Calculated properties

Crystal  Symmetry  Case  Method  Remark  Result  lab value
Fr2Ag5AuS4  #12  -  HSE06 hybrid DFT  doubtful: it includes the strain energy of another functional's geometry  energy of formation -0.5 eV/atom  -
RbRhTe2  R-3m  -  GW (G0W0 from HSE06)  -  theoretical band gap 1.7 eV  -
Mn2VO4  #12  keeping the Zn2VO4 lattice  r2SCAN meta-GGA  doubtful: this method may have relaxed the cell to another structure than the given one  lowest optical phonon at the zone centre (negative if imaginary) 109.1 cm⁻¹  -
CsPSO2  Immm  -  B1WC  doubtful: it includes the strain energy of another functional's geometry  energy of mixing from CsPS3 and CsPO3 in the Immm structure 82.45 meV/atom  -
CsLi2TeI  #107  -  GGA-PBEsol  -  energy of formation -1.3 eV/atom  -
SnSiGe2  #160  pressurized to 2 GPa  TM  -  density of states within about 0.2 eV of the Fermi level 0.070 states/eV per atom  -
D019 Ni3Sn  -  (0001) biaxial strain, ε = +1.6%  HSE06 hybrid DFT  -  theoretical band gap 0.0 eV  unstrained Ni3Sn (P63/mmc): band gap 0 eV (metallic, no gap)
Ba2BiTaO6  C2/m  -2% uniaxial strain along [001]  GGA-PBEsol  without LO-TO splitting  top optical phonon 768 cm-1  -
magnesium orthogermanate  #74  -  rigid-ion Morse (force field)  -  shear modulus (Hill average) 79.14 GPa; Young's modulus (Hill average) 202.2 GPa; Poisson's ratio (Hill average) 0.277; longitudinal speed of sound in a polycrystal 7.854 km/s; transverse speed of sound in a polycrystal 4.359 km/s; elastic Debye temperature 659.1 K  Mg2GeO4 (olivine structure, Pnma): longitudinal speed of sound 7.31 km/s (polycrystal, bulk density 4.038 g/cm3), transverse speed of sound 4.4 km/s (polycrystal, bulk density 4.028 g/cm3); Mg2GeO4 (spinel, Fd-3m): shear modulus 110 GPa (single crystal, 298 K)
Hg3ZnSTe3  R3m  +2.4% biaxial strain in the (11-20) plane, other dimensions held  GGA-PBEsol  -  lowest optical phonon at the zone centre (negative if imaginary) 16.60 cm⁻¹  -
Sn3TaSe6Te2  #10  -  HSE06 hybrid DFT  -  density of states within about 0.4 eV of the Fermi level 0.192 states/eV per atom  -
wurtzite silicon carbide  -  (11-20) biaxial strain, ε∥ = +2.4%, ε⊥ = 0  r2SCAN meta-GGA  -  mean distance to the nearest neighbour 1.904 Å; shortest distance from Si to its first shell of neighbours 1.904 Å; longest distance from Si to its first shell of neighbours 1.939 Å  -
YInSe2  R-3m  -  GGA-PBEsol  -  lattice constant a 4.062 Å; lattice constant c 22.80 Å; density 5.529 g/cm³; mean distance to the nearest neighbour 2.938 Å  -
HfZr2Cu  #123  -  GGA-PBEsol  doubtful  Drude plasma energy (along c) 3.180 eV; resistivity times mean free path, ρλ (mean over directions) 15.44 10⁻¹⁶ Ω m²; resistivity times mean free path, ρλ (along c) 20.52 10⁻¹⁶ Ω m²  -
In2Al2NP3  #38  (001) biaxial strain, ε = -3%  r2SCAN meta-GGA  -  energy relative to the unstrained cell 14.28 meV/atom; mean in-plane stress, positive in tension -3.935 GPa  -
Ga3BP4  P-4m2  -  GFN1-xTB (tight binding)  -  lowest optical phonon at the zone centre (negative if imaginary) 73.93 cm⁻¹  -